{"formula": "cesium triiodide", "sg": "Pnma, No. 62", "xc": "DFT (r2SCAN)", "density [g/cm³]": 4.27, "energy above competing phases [meV/atom]": -16, "cohesive energy [eV/atom]": 2.07, "measured": "density 4.47 g/cm³ (orthorhombic, 298 K)"}
{"formula": "VGeAs", "sg": "P21/m", "case": "no spin", "xc": "DFT (r2SCAN)", "formation energy [eV per atom]": -0.2}
{"formula": "NaGeBr3", "sg": "R-3, No. 148", "xc": "vdW-DF-cx", "magnetic moment [μB per atom]": 0.0}
{"formula": "YRu2O6", "sg": "P-31m, No. 162", "xc": "DFT (r2SCAN)", "theoretical band gap [eV]": 0.1}
{"formula": "KMgP3O9", "sg": "P-6c2", "xc": "r2SCAN0", "magnetic moment [μB per atom]": 0.0}
{"formula": "monoclinic LiYO2", "sg": "P21/c", "xc": "DFT (r2SCAN)", "theoretical least direct gap [eV]": 4.84}
{"formula": "NaTlTe2", "sg": "I4/mcm", "xc": "HSEsol", "theoretical least direct gap [eV]": 0.51, "density [g/cm³]": 6.54, "energy above competing phases [meV/atom]": 23}
{"formula": "In3BrCl2", "sg": "Cmcm, No. 63", "xc": "rev-vdW-DF2", "theoretical band gap [eV]": 1.2}
{"formula": "SrTiN2", "sg": "I-42d, No. 122", "xc": "r2SCANh", "theoretical least direct gap [eV]": 3.61, "density [g/cm³]": 4.39, "energy above competing phases [meV/atom]": 115, "measured": "SrTiN2 (P4/nmm): band gap 1.63 eV (polycrystal, optical absorption edge)"}
{"formula": "KAg2F6", "sg": "P4/m, No. 83", "xc": "DFT (r2SCAN)", "formation energy [eV per atom]": -1.7}
{"formula": "antiperovskite Sc3AlC", "sg": "Pm-3m, No. 221", "xc": "DFT (r2SCAN)", "shear modulus [GPa]": 90, "Young's modulus [GPa]": 211}
{"formula": "L12 MnZn3", "xc": "DFT (r2SCAN)", "density [g/cm³]": 7.54, "energy above competing phases [meV/atom]": -23, "cohesive energy [eV/atom]": 2.01, "states at Fermi level [per eV per atom]": 0.37}
{"formula": "La2NbSiN5", "sg": "Ima2, No. 46", "xc": "G0W0 from r2SCAN, before the exciton", "theoretical band gap by G0W0, before the exciton [eV]": 1.87}
{"formula": "YPtSi", "sg": "P-6m2", "xc": "DFT (r2SCAN)", "formation energy [eV per atom]": -1.2}
{"formula": "GdYN2", "sg": "R-3m", "xc": "DFT (r2SCAN)", "volume [Å³ per atom]": 15}
{"formula": "NaVSiO5", "sg": "C2/c, No. 15", "case": "compare: mixture", "xc": "DFT (LDA)", "theoretical band gap in LDA [eV]": 2.06}